Simulation summary

crystal, symmetry, case, observed, method, remark, result
cubic Li2CdSi, "Fm-3m, No. 225", -, -, GGA-PBEsol, -, density of states within about 0.2 eV of the Fermi energy 0.328 states/eV per atom; average Fermi velocity 8.188 10⁵ m/s; VRH shear modulus G 19.87 GPa; VRH-averaged elastic modulus E 52.45 GPa; elastic constant C11 52.10 GPa; elastic constant C12 46.83 GPa
orthorhombic Mn2CoFe3, "Cmmm, No. 65", -, -, MEAM (force field), -, lowest zone-center optical phonon frequency (negative if imaginary) 127.2 cm^-1
Na2Cu2CaBi2, R-3m, -, -, PET-MAD-S 1.6 (machine-learned potential), -, lowest zone-center optical phonon frequency (negative if imaginary) 45.03 cm^-1
trigonal Mn2FePd9, "P-3m1, No. 164", -, -, r²SCAN, -, density of states within about 0.4 eV of the Fermi energy 0.683 states/eV per atom; spin polarization near E_F -27.56 %; highest spin magnetic moment among all atomic sites 4.243 μ_B
In2Al5As4Sb3, R3m, -, -, HSE, -, theoretical band gap 0.34 eV
monoclinic MnGeF4, "C2/c, No. 15", -, -, GGA-PBEsol, -, hole effective mass (harmonic mean over directions) 2.743 mₑ; highest spin magnetic moment among all atomic sites 4.312 μ_B
tetragonal Cs2BaIrO4, "I-4m2, No. 119", -, -, r2SCAN0, not the ground state, magnetization M 0.00 Bohr magnetons per atom
rhombohedral RbICl6, "R-3m, No. 166", -, -, HSE, -, theoretical band gap 2.46 eV
triclinic Cu2CdSnS4, "P1, No. 1", -, -, GGA-PBEsol, -, heat of formation -0.36 eV atom⁻¹
C4H10N2O4, P212121, -1% biaxial strain in the (001) plane, unstrained C4H10N2O4 (P212121): volume = 8.11 Å³/atom (diffraction), MACE-MPA-0+D3(BJ) (machine-learned potential), -, cell volume per atom 8.1 Å³/atom
B2PAs, R3m, +2.4% biaxial strain in the (10-10) plane, -, GGA-PBEsol, without LO-TO splitting, highest-frequency Γ mode without LO–TO splitting 738 cm^-1
rhombohedral VWTi2C4, "R-3m, No. 166", -, -, OFR2, -, heat of formation -0.70 eV atom⁻¹
calcite-type InBO3, -, -1% strain applied along the [1-100] axis, -, GLLB-SC, doubtful, hole effective mass (harmonic mean over directions) 1.800 mₑ
orthorhombic HfCoGa2, "Cmcm, No. 63", -, -, GGA-PBEsol, -, density of states within about 0.2 eV of the Fermi energy 0.448 states/eV per atom; VRH shear modulus G 78.48 GPa; VRH-averaged elastic modulus E 201.9 GPa; Voigt-Reuss-Hill Poisson ratio ν_VRH 0.286; longitudinal sound velocity v_l (polycrystalline) 4.962 km/s; transverse wave speed c_T in a polycrystalline solid 2.716 km/s
ZrNiSn, Cmcm, -, -, vdW-DF-cx, -, density of states within about 0.2 eV of the Fermi energy 0.775 states/eV per atom
triclinic C12H4F4Cl2O2, "P-1, No. 2", under 3 GPa pressure, -, M06-SX, -, theoretical band gap 2.33 eV